[DFT (PBEsol)] ZrZnGa (F-43m, No. 216), at the lattice parameters of ZrCuGa: electrical resistivity at 300 K = 58.5 μΩ-cm
[r²SCAN+SOC] Hf3In (Pm-3n, No. 223), under 6 GPa pressure: cell volume per atom = 20.5 Å³ per atom
[DFT (r2SCAN)] Pb3SSe2 (C2/c, No. 15) (remark: without LO-TO splitting): maximum zone-center phonon frequency (no LO-TO splitting) = 183 cm-1
[DFT (r2SCAN)] BiCrF6 (R-3, No. 148): highest spin moment of any atom = 2.551 μ_B
[TM] K4HClBr2 (P2/m), +2.25% biaxial strain in the (001) plane, other dimensions held: calculated direct gap Eg,dir = 3.811 eV
[rMGGAC] Co2ZnSn (Fm-3m, No. 225), (110)-plane biaxial strain: +2.4% (remark: doubtful: the run may have ended in a false, metastable or unconverged electronic or spin state): net spin moment = 0.42 μ_B/atom
[DFT (PBEsol)] GdMoN3 (Cmcm, No. 63): cell volume per atom = 13.5 Å³ per atom
[hybrid DFT (HSE06)] Ca4AsSeSCl (I-4m2), +1% uniaxial strain along [100]: calculated bandgap energy = 2.26 eV
[MACE-MPA-0 (machine-learned potential)] Mg2Zn4S5Se (Pmm2, No. 25): lowest q = 0 optical phonon frequency ν_opt (minus sign if imaginary) = -78.24 cm-1
[HSE06+D3] PdSe2Br2Cl4 (P-1, No. 2), under 2 GPa pressure (remark: doubtful: it relaxed to a cell whose proportions differ from the given one's by over 8%; without LO-TO splitting): maximum zone-center phonon frequency (no LO-TO splitting) = 419 cm-1
[SevenNet-0 (machine-learned potential)] Ba2Mg3Ga (R-3m): formation energy = -0.19 eV/atom
[Stillinger-Weber (force field)] Zn5S2Se2Te (R3m, No. 160): B0 = 91 GPa
[GW (G0W0@r²SCAN)] CaMg3Se4 (Cm, No. 8), under 3 GPa pressure: calculated direct gap Eg,dir = 3.510 eV
[PET-OMAD-S (machine-learned potential)] Hg2Sn2BiAs3 (C2): Hill-averaged shear modulus GH = 14.13 GPa, Hill Young's modulus EH = 37.06 GPa, maximum zone-centre vibrational frequency of the computational cell = 208.8 cm-1, excess enthalpy over a mechanical mixture of I-42d HgSnAs2 and I-42d HgSnBi2 = 11.34 meV atom⁻¹, Poisson's ratio (Hill) = 0.311, isotropic aggregate VP = 2.611 km s⁻¹
[hybrid DFT (HSE06)] WAl5 (R32, No. 155), +3.6% [1-100] uniaxial strain, lateral dimensions fixed (remark: without LO-TO splitting): maximum zone-center phonon frequency (no LO-TO splitting) = 396 cm-1
[DFT-LDA] SrPtTeO6 (P312), -4.5% biaxial strain in the (0001) plane: calculated bandgap energy = 2.71 eV
[SevenNet-0 (machine-learned potential)] Ca4H6BrCl (C2/m, No. 12), (010)-plane biaxial strain: +0.75%: E_strain = 0.348 meV atom⁻¹, mean biaxial stress (tension positive) = 0.504 GPa
[SCAN+rVV10] CoNi3Cu2Sn2 (Fmmm, No. 69): near-Fermi-level density of states (DOS, window half-width ≈ 0.2 eV) = 0.417 states/eV per atom
[DFT (r2SCAN)] TaTi2C (P63/mmc): near-Fermi-level density of states (DOS, window half-width ≈ 0.2 eV) = 0.861 states/eV per atom
[DFT (PBEsol)] PbZnSe2 (Cm, No. 8): lowest q = 0 optical phonon frequency ν_opt (minus sign if imaginary) = 30.37 cm-1, mean clamped-ion dielectric constant = 9.257, static refractive index n(0) averaged over directions = 3.042
[DFT (r2SCAN)] MgCd3S3Se (P3m1, No. 156), (0001)-plane biaxial strain: +1.2%: lowest q = 0 optical phonon frequency ν_opt (minus sign if imaginary) = 33.47 cm-1, mean clamped-ion dielectric constant = 5.145, static refractive index n(0) averaged over directions = 2.268
[MACE-MPA-0 (machine-learned potential)] Sc3In2Al (P4/mmm, No. 123): lowest q = 0 optical phonon frequency ν_opt (minus sign if imaginary) = 66.61 cm-1
[PBEsol+D3(BJ)] N2O (Pnma, No. 62), under 2 GPa pressure: calculated direct gap Eg,dir = 5.718 eV
[hybrid DFT (HSE06)] W2Cr3Mo (Amm2, No. 38) (remark: doubtful: the reference from which the result counts may be unsound): formation energy = 0.59 eV/atom
[DFT (r2SCAN)] MnAl2S2Se2 (P1, No. 1): maximum zone-centre vibrational frequency of the computational cell = 427.5 cm-1, highest spin moment of any atom = 4.386 μ_B
[GFN1-xTB (tight binding)] BeSe (P4/nmm, No. 129), under uniaxial strain of +1% in the [100] direction (remark: without LO-TO splitting): maximum zone-center phonon frequency (no LO-TO splitting) = 501 cm-1; vs lab value: BeSe (F-43m): highest zone-centre phonon = 501 cm⁻¹ (film, Raman scattering)
[ωB97X] monoclinic wolframite ScNbO4: calculated bandgap energy = 10.30 eV; vs lab value: band gap = 4.8 eV (monoclinic wolframite-type, powder, UV-vis diffuse reflectance)
[hybrid DFT (HSE06)] SrHfPdAs2 (I-4m2): calculated bandgap energy = 0.35 eV
[HISS] SrIr2As2 (I4/mmm, No. 139) (remark: without LO-TO splitting): maximum zone-center phonon frequency (no LO-TO splitting) = 281 cm-1
[HSEsol] HfCu2 (P6/mmm, No. 191), (0001)-plane biaxial strain: +0.75%: calculated bandgap energy = 0.00 eV
[hybrid DFT (HSE06)] PtSi2 (Fm-3m, No. 225): lowest q = 0 optical phonon frequency ν_opt (minus sign if imaginary) = 262.2 cm-1
[hybrid DFT (HSE06)] Zr3P2O3 (Cmcm): me* = 0.60 m_e